First-principles data

ZrS<sub>2</sub> (space group P4<sub>2</sub>/nmc, No. 137) was studied in HSE06@PBE, where its calculated E<sub>gap</sub> equals 1.9 eV. As measured, ZrS2 (phase not stated) has a band gap of 1.7 eV (bulk).
Within PET-OMAD-S (machine-learned potential), CdHg<sub>3</sub>STe<sub>3</sub> (space group Pmm2, No. 25) (under uniaxial strain of +1.5% in the [100] direction) is found to have a frequency of the lowest Γ-point optical mode (negative values denote imaginary frequencies) of 17.69 cm⁻¹.
Within PET-OMat-S (machine-learned potential), MnFe2CoNi8 (space group Pmm2) (+2.4% uniaxial strain along [010]) is found to have a volume per atom of 11 Å3/atom.
PbZnSe2 (space group R-3m) was studied in DFT-PBEsol, where its density equals 7.778 g/cm^3, its average nearest-neighbor distance ⟨d<sub>NN</sub>⟩ equals 2.768 Å, its lattice constant a equals 3.988 Å, its unit-cell edge length c equals 20.02 Å and its average Zn-site bond length (6 nearest neighbors) equals 2.683 Å.
GeO<sub>2</sub> (space group C2/c, No. 15) ((001)-plane biaxial strain: +1.6%) was studied in PET-OMat-S (machine-learned potential), where its volume per atom equals 17 Å3/atom. Measurements on unstrained GeO2 (P42/mnm) find a volume of 9.20 Å³/atom (diffraction).
2H-ZnS was studied in PBE0@PBE, where its calculated E<sub>gap</sub> equals 4.2 eV. Measurements on it find a band gap of 3.91 eV (2H, 2 K, gap at Gamma).
LiBiZr<sub>2</sub>O<sub>6</sub> (space group P4/mmm, No. 123) was studied in DFT-PBE, where its calculated E<sub>gap</sub> equals 1.8 eV.
SnGe<sub>5</sub>N<sub>8</sub> (space group R-3m, No. 166) was studied in HSE06@PBE, where its calculated E<sub>gap</sub> equals 2.5 eV.
Within DFT-PBEsol, Sc<sub>2</sub>AlP<sub>3</sub> (space group P-6m2, No. 187) is found to have a formation energy from the elements of -1.0 eV per atom.
HfZrAs<sub>4</sub> (space group Pmn2<sub>1</sub>, No. 31) was studied in DFT (LDA), where its lattice constant a equals 3.639 Å, its lattice parameter b equals 6.714 Å, its unit-cell edge length c equals 8.901 Å, its density equals 8.697 g/cm^3, its average nearest-neighbor distance ⟨d<sub>NN</sub>⟩ equals 2.683 Å and its minimum first-shell distance around Zr equals 2.724 Å.
Sn3Ge8Si3 (space group Cm) (+2.25% uniaxial strain along [001]) was studied in DFT-PBE, where its lattice constant a equals 13.74 Å, its lattice parameter b equals 4.118 Å, its unit-cell edge length c equals 12.82 Å, its density equals 4.708 g/cm^3, its average nearest-neighbor distance ⟨d<sub>NN</sub>⟩ equals 2.503 Å and its minimum first-shell distance around Sn equals 2.596 Å.
Sc<sub>2</sub>TaNbO<sub>8</sub> (space group I-4, No. 82) ((001)-plane biaxial strain: -2%) was studied in DFT-PBEsol, where its calculated E<sub>gap</sub> equals 3.4 eV.
Within vdW-DF-cx, ZnSn3O4 (space group P4mm) is found to have an electron effective mass of 0.58 m_0.
Ta<sub>4</sub>NbWCN<sub>5</sub> (space group Pm, No. 6) (under uniaxial strain of +0.75% in the [010] direction) was studied in DFT-PBE, where its longest center-to-vertex distance in the W coordination polyhedron equals 2.025 Å and its mean transverse normal strain equals -0.152 %.
BaK3 (space group Fm-3m) was studied in DFT-PBE (remark: without LO-TO splitting), where its highest Γ-point phonon frequency equals 81 cm⁻¹.
MnCoPd3Ni3 (space group P-4m2) was studied in DFT-r2SCAN, where its N(E) within ~0.2 eV of E<sub>F</sub> equals 0.863 states/eV per atom, its spin polarisation of the electronic states near the Fermi level equals -69.34 % and its maximum local spin moment equals 4.056 Bohr magnetons.
Within HSE06@PBE, YGaAlN<sub>3</sub> (space group Cm, No. 8) ([001]–[100] shear strain: +4.5%) is found to have a calculated E<sub>gap</sub> of 3.5 eV.
Within DFT-PBE, BaMgOSe (space group Pm, No. 6) is found to have a formation energy from the elements of -2.0 eV per atom.
Within DFT-PBE, ZrMoN<sub>2</sub> (space group P-6m2, No. 187) is found to have a volume per atom of 11 Å3/atom.
Hf<sub>3</sub>VO<sub>8</sub> (space group Pmm2, No. 25) was studied in MACE-MPA-0 (machine-learned potential), where its frequency of the lowest Γ-point optical mode (negative values denote imaginary frequencies) equals -200.3 cm⁻¹.
MgZn<sub>2</sub>Se<sub>3</sub> (space group P3m1, No. 156) was studied in MACE-MPA-0 (machine-learned potential), where its VRH shear modulus G equals 22.05 GPa, its Young's modulus E in the Hill approximation equals 58.09 GPa, its elastic constant C<sub>11</sub> equals 84.68 GPa, its elastic constant C<sub>12</sub> equals 41.35 GPa, its elastic constant C<sub>13</sub> equals 31.48 GPa and its elastic constant C<sub>33</sub> equals 99.02 GPa.
Within DFT-PBEsol, CrTiHfN3 (space group P3m1) is found to have a formation energy from the elements of -1.5 eV per atom.
Within PET-OMAD-S (machine-learned potential), ZrVSi<sub>2</sub> (space group Pmmm, No. 47) is found to have a formation energy from the elements of -0.4 eV per atom.
ZrWSn<sub>2</sub>Se<sub>4</sub>S<sub>4</sub> (space group C2/m, No. 12) ((100)-plane biaxial strain: +1.5%) was studied in WC, where its calculated E<sub>gap</sub> equals 0.0 eV.